DFT results

Compound & Symmetry & System & Theory & Result & experiment \\
\hline
Ru3IrZr2 & #166 & using the Zr2IrCo3 cell parameters & DFT-r2SCAN & density of states N(E) averaged over approximately E_F ± 0.2 eV 0.909 states/eV per atom & - \\
Al2Ru & #225 & using the PtAl2 cell parameters & HSE12s & density of states N(E) averaged over approximately E_F ± 0.2 eV 0.355 states/eV per atom; mean carrier speed at the Fermi energy 9.225 10⁵ m/s & - \\
CrB-type NbB & Cmcm & +2% uniaxial strain along [100] & rSCAN & density of states N(E) averaged over approximately E_F ± 0.2 eV 0.230 states/eV per atom; mean carrier speed at the Fermi energy 5.988 10⁵ m/s & - \\
body-centered cubic La & - & under 2 GPa & DFT-HSE06 & density of states N(E) averaged over approximately E_F ± 0.2 eV 2.393 states/eV per atom; mean carrier speed at the Fermi energy 3.424 10⁵ m/s; elastic tensor component C11 -35.20 GPa; elastic tensor component C12 61.70 GPa; elastic tensor component C44 -3.13 GPa & La (bcc, Im-3m) at ambient pressure: C44 10 GPa (bcc phase, stabilised by temperature) \\
In2NP & R3m & - & MS2 & density of states N(E) averaged over approximately E_F ± 0.2 eV 0.106 states/eV per atom & - \\
PdAgZnIn & F-43m & - & DFT-PBEsol & density of states N(E) averaged over approximately E_F ± 0.2 eV 0.279 states/eV per atom; mean carrier speed at the Fermi energy 12.45 10⁵ m/s; VRH shear modulus G 20.75 GPa; E_Hill 59.00 GPa; elastic tensor component C11 132.2 GPa; elastic tensor component C12 122.9 GPa & - \\
AlFe2B2 MAB phase & - & uniaxial strain ∥ [100]: +1.2% & DFT-r2SCAN & density of states N(E) averaged over approximately E_F ± 0.2 eV 0.146 states/eV per atom; spin polarization P close to the Fermi level 60.10 %; maximum spin magnetic moment on a single atom 1.605 μB; strain energy per atom 1.609 meV per atom; uniaxial stress (+ tensile, − compressive) 4.781 GPa & unstrained AlFe2B2 (Cmmm): ordered moment 1.19 μB (powder, for Fe, 2 K, saturation magnetization per Fe atom) \\
Hf2VSe4Te2 & P3m1 & on the lattice of Mo2VSe4Te2 & HSE06+D3(BJ) & density of states N(E) averaged over approximately E_F ± 0.2 eV 0.129 states/eV per atom; spin polarization P close to the Fermi level -35.45 %; maximum spin magnetic moment on a single atom 1.427 μB & - \\
ordered CdSe0.5Te0.5 & #129 & - & TM & density of states N(E) averaged over approximately E_F ± 0.2 eV 0.254 states/eV per atom & - \\
Ti3Nb2C4 & C2/m & - & vdW-DF-cx & density of states N(E) averaged over approximately E_F ± 0.2 eV 0.362 states/eV per atom & - \\
Pb4Ni3Pt2 & #156 & -2.25% biaxial (0001) strain at constant perpendicular cell length & r²SCAN+SOC & density of states N(E) averaged over approximately E_F ± 0.2 eV 0.480 states/eV per atom; strain energy per atom 16.73 meV per atom; mean biaxial stress (tension positive) -6.718 GPa & - \\
C15 Ni2La & - & - & AM05 & density of states N(E) averaged over approximately E_F ± 0.2 eV 0.595 states/eV per atom & - \\